{"formula": "Ir2Zn2B", "sg": "P4/mbm", "xc": "DFT-PBEsol", "lowest q = 0 optical phonon frequency ν_opt (minus sign if imaginary) [cm⁻¹]": 48.74}
{"formula": "Ba2InGaO5", "sg": "Ima2", "xc": "MACE-MPA-0 (machine-learned potential)", "average volume per atom [A^3/atom]": 16.5}
{"formula": "Au3Cu", "sg": "#139", "experiment": "Au3Cu (phase not stated): formation enthalpy = -16.1 kJ/mol (298 K)", "xc": "DFT (r2SCAN)", "E_form [eV per atom]": -0.02}
{"formula": "bismuth orthoniobate", "sg": "#88", "experiment": "BiNbO4 (P-1): band gap = 3.36 eV (powder, diffuse reflectance)", "xc": "hybrid DFT (HSE06)", "computed minimum direct band gap [eV]": 4.351}
{"formula": "RhCo2Ni3Al6", "sg": "#38", "case": "Fe_Co defect (site 2 of 2), 1/4 substitution", "xc": "DFT (r2SCAN)", "near-Fermi-level density of states (DOS, window half-width ≈ 0.4 eV) [states/eV per atom]": 0.442}
{"formula": "MgHf2Ni4Al (10-10) surface", "sg": "#164", "case": "slab thickness = 3.6 Å", "xc": "DFT-PBEsol", "near-Fermi-level density of states (DOS, window half-width ≈ 0.2 eV) [states/eV per atom]": 0.756}
{"formula": "MnPt2Al", "sg": "#123", "xc": "PBEsol+DMFT", "remark": "not the ground state", "computed bandgap energy [eV]": 0.00}
{"formula": "Mn2IrRh2PtGa2", "sg": "P-4m2", "xc": "DFT (LDA)", "near-Fermi-level density of states (DOS, window half-width ≈ 0.4 eV) [states/eV per atom]": 0.462, "spin polarization near EF [%]": 27.88, "maximum local spin moment [Bohr magnetons]": 3.465}
{"formula": "Heusler ScCu2Ga", "sg": "Fm-3m", "case": "Lu substituting for Sc, 1 in 8", "xc": "DFT (r2SCAN)", "near-Fermi-level density of states (DOS, window half-width ≈ 0.4 eV) [states/eV per atom]": 0.325}
{"formula": "TiAgAl2", "sg": "I-4m2", "case": "neutral Al-on-Ag antisite, 36-atom cell", "xc": "v2-sregTM", "near-Fermi-level density of states (DOS, window half-width ≈ 0.4 eV) [states/eV per atom]": 0.767}
{"formula": "SrCaMgP2", "case": "(110)-cut slab, approximately 8 Å thick, indexed in the ordered unit cell, with Ba on the outermost Ca sites", "xc": "HISS", "computed minimum direct band gap [eV]": 1.364}
{"formula": "Sn5Ge5Si6", "sg": "P3m1", "case": "Sb substituting for Ge (site 5 of 5), 1 in 15", "xc": "r²SCAN+D3(BJ)", "remark": "doubtful", "M_tot per cell [Bohr magnetons]": 0.410, "maximum local spin moment [Bohr magnetons]": 0.028}
{"formula": "1T-TaS2", "sg": "P-3m1", "xc": "rVV10", "near-Fermi-level density of states (DOS, window half-width ≈ 0.4 eV) [states/eV per atom]": 0.477}
{"formula": "Fe6Pt2PdNi", "sg": "#99", "xc": "MACE-MPA-0 (machine-learned potential)", "G_VRH [GPa]": 74.76, "Young's modulus (Voigt–Reuss–Hill average) [GPa]": 197.3, "C11 [GPa]": 292.4, "C12 [GPa]": 77.52, "C13 [GPa]": 166.2, "C33 [GPa]": 247.3}
{"formula": "CsRbCd2P2", "sg": "P-3m1", "case": "(11-20) surface, 8.8 Å film", "xc": "DFT-PBEsol", "E_vac − E_CBM [eV]": 2.47}
{"formula": "K2NaNbSe4", "sg": "#121", "xc": "TASK", "harmonic mean of the directional hole effective masses [m0]": 1.059}
{"formula": "La3RhAg2In3 (10-10) surface", "sg": "#189", "case": "slab thickness = 19.5 Å", "xc": "optPBE-vdW", "near-Fermi-level density of states (DOS, window half-width ≈ 0.2 eV) [states/eV per atom]": 0.906}
{"formula": "MgNi4P2 (11-20) surface", "sg": "#166", "case": "slab thickness = 7.5 Å", "xc": "SOGGA", "electron work function [eV]": 4.40}
{"formula": "Bi3InS6", "sg": "#8", "case": "P_S defect (site 3 of 6), 1/18 substitution", "xc": "r²SCAN+D3(BJ)", "energy of substitution [eV]": 2.08}
{"formula": "ScCuSnS3 (110) surface", "sg": "#36", "case": "slab thickness = 10.8 Å", "xc": "r²SCAN+SOC", "computed bandgap energy [eV]": 1.56}
{"formula": "NdOs4P12", "sg": "#204", "case": "Fe_Os defect, 1/8 substitution", "xc": "DFT-PBEsol", "cell parameter a [Å]": 8.010, "average distance from the impurity site to the 6 nearest atoms [Å]": 2.247, "change in average atomic volume [%]": -1.430}
{"formula": "Pd3NiGe4", "sg": "#6", "xc": "DFT (r2SCAN)", "near-Fermi-level density of states (DOS, window half-width ≈ 0.4 eV) [states/eV per atom]": 0.298}
{"formula": "Ca3Pt2In3", "sg": "P-62m", "xc": "PET-OMat-S (machine-learned potential)", "incompressibility [GPa]": 44}
{"formula": "Y2MnPt3Si4", "sg": "#115", "case": "Mo_Mn defect, 1/4 substitution", "xc": "HSE12s", "near-Fermi-level density of states (DOS, window half-width ≈ 0.4 eV) [states/eV per atom]": 0.311, "spin polarization near EF [%]": 3.87, "M_tot per cell [Bohr magnetons]": 11.87, "maximum local spin moment [Bohr magnetons]": 4.286}
{"formula": "CsCrVCl6", "sg": "#149", "xc": "DFT-PBEsol", "electron effective mass m* [m0]": 3.67}
{"formula": "L12 PdCu3", "case": "Mo_Pd defect, 1/8 substitution", "xc": "hybrid DFT (HSE06)", "near-Fermi-level density of states (DOS, window half-width ≈ 0.4 eV) [states/eV per atom]": 0.333}
{"formula": "MgCdZn2Te4 (11-20) surface", "sg": "#156", "case": "slab thickness = 11.0 Å", "xc": "r²SCAN+rVV10", "E_vac − E_CBM [eV]": 3.32}
{"formula": "SnGe2Si5", "sg": "Pm", "case": "P substituting for Ge (next to 3 Si and 1 Sn), 1 in 8", "xc": "GAM", "remark": "doubtful: it includes the strain energy of another functional's geometry", "energy of substitution [eV]": 0.51}
{"formula": "Zn25Fe2Se27", "sg": "#160", "case": "two solute atoms far from each other", "xc": "DFT (r2SCAN)", "remark": "doubtful: the cells may differ in a second way, such as a distortion that only some of them made, so their differences needn't come from the stated change", "energy of the pair relative to the two isolated defects [eV]": -0.031}
{"formula": "Ca2Ni3P4", "sg": "P-4m2", "case": "neutral Ni vacancy (site 3 of 3), 36-atom cell, from the pure elements", "xc": "hybrid DFT (HSE06)", "remark": "doubtful: it includes the strain energy of another functional's geometry", "formation enthalpy [eV]": 1.30}
{"formula": "KSn2Se4", "sg": "#8", "xc": "hybrid DFT (HSE06)", "mean nearest-neighbour (NN) separation for selenium [Å]": 2.520}
{"formula": "indium(III) antimonide", "sg": "#63", "case": "Ga_In defect (site 1 of 2), 16.7% Ga substitution", "xc": "rev-vdW-DF2", "near-Fermi-level density of states (DOS, window half-width ≈ 0.4 eV) [states/eV per atom]": 0.416}